DFT results

The (11-1) face of Zr8Re (C2/m, #12) was studied in r2SCAN, where its vacuum work function equals 3.15 eV.
Within r2SCAN+rVV10, LiAuGa2Te4 (I-42m) is found to have a volume of 29.1 Å3/atom.
Within r2SCAN+rVV10, Os4GaGe3 (R3, #146) is found to have a net spin moment of 0.00 μ_B/atom.
Within r2SCAN, In3S4 (P21/m) (no spin) is found to have a volume of 22.8 Å3/atom. When In3S4 (Fd-3m) is measured, the volume is 22.02 Å³/atom (diffraction).
Within r2SCAN, the (210) face of TiRe2Al (Fm-3m, #225) is found to have a specific surface energy of 2.22 J/m^2.
The (001) face of HfTa2TeO10 (I-4m2, #119) was studied in r2SCAN, where its specific surface energy equals 1.28 J/m^2.
Within r2SCAN, Tm3O4F (C2/m, #12) is found to have an E_form of -3.98 eV per atom.
PtP2 (R-3m, #166) was studied in r2SCAN+D4, where its density equals 8.28 g cm⁻³, its signed distance to the hull of all other phases (positive above) equals 282 meV atom⁻¹ and its electronic density of states at the Fermi level N(E_F) equals 0.10 per eV per atom. Measurements on PtP2 (Pa-3) find a density of 9.01 g/cm³.